Calculated properties

AlO (I4/mmm, no. 139) by rSCAN -> cell volume per atom 12.7 Å3/atom
Hf2CoSn (P21/m, no. 11) by DFT (PBEsol) -> cell volume per atom 19.0 Å3/atom
Li2SrAsH (Cmcm, no. 63) by hybrid DFT (HSE06) -> cell volume per atom 17.1 Å3/atom
CrMoPt6 (P-6m2) by DFT (PBEsol) -> cell volume per atom 14.7 Å3/atom
Ba2SrCaBi2 (P-4m2) by DFT (PBEsol) -> cell volume per atom 39.4 Å3/atom
Y2Pt2Sn (P4/mbm, no. 127) by PET-OMAD-S (machine-learned potential) -> cell volume per atom 21.3 Å3/atom
CoNi2Cu2 (I4mm, no. 107) by DFT (r2SCAN) -> cell volume per atom 10.9 Å3/atom
ordered Rb0.5K0.5MgBi (P4mm, no. 99) by WC -> cell volume per atom 34.5 Å3/atom
MnPd2Pt2Zn3 (Pmmm, no. 47) by PET-OMat-S (machine-learned potential) -> cell volume per atom 14.7 Å3/atom
Cd2OSe (I-42d) by DFT (PBEsol) -> cell volume per atom 21.4 Å3/atom
Be3ZnTeS3 (R3m, no. 160) by hybrid DFT (HSE06) -> cell volume per atom 17.5 Å3/atom
ordered Sb2S0.5Te2.5 (Cm, no. 8) by r2SCAN+D4 -> cell volume per atom 31.9 Å3/atom
Ga5N3As2 (C2, no. 5) by DFT (r2SCAN) -> cell volume per atom 15.2 Å3/atom
CdS (Cm, no. 8) by DFT (PBEsol) -> cell volume per atom 24.8 Å3/atom; vs measured: CdS (F-43m): volume 24.81 Å³/atom (diffraction)
Cd4Zn6TeS3Se6 (Pm) by DFT (PBEsol) -> cell volume per atom 24.2 Å3/atom
tetragonal scheelite LuNbO4 by DFT (PBEsol) -> cell volume per atom 11.7 Å3/atom
La2PdNiCu (P21/m) by PET-OMat-S (machine-learned potential) -> cell volume per atom 21.8 Å3/atom
Ti2Ta2C3 (P-1, no. 2) by PET-MAD-S 1.6 (machine-learned potential) -> cell volume per atom 12.1 Å3/atom
TiTaMo2 (P4mm, no. 99) by DFT (PBEsol) -> cell volume per atom 15.9 Å3/atom
Ti2Co3Pt3 (R-3m, no. 166) by MACE-MPA-0 (machine-learned potential) -> cell volume per atom 13.7 Å3/atom
CsTlSe2 (I4/mcm, no. 140) by hybrid DFT (HSE06) -> cell volume per atom 35.3 Å3/atom
EuRu2Si2 (I4/mmm, no. 139) by HSE12 -> cell volume per atom 17.8 Å3/atom
ordered Hf1.5Ti0.5VTa2C5 (Pm, no. 6) by DFT (PBEsol) -> cell volume per atom 10.8 Å3/atom
In2Al2BAs5 (R3m, no. 160) by DFT (PBEsol) -> cell volume per atom 23.1 Å3/atom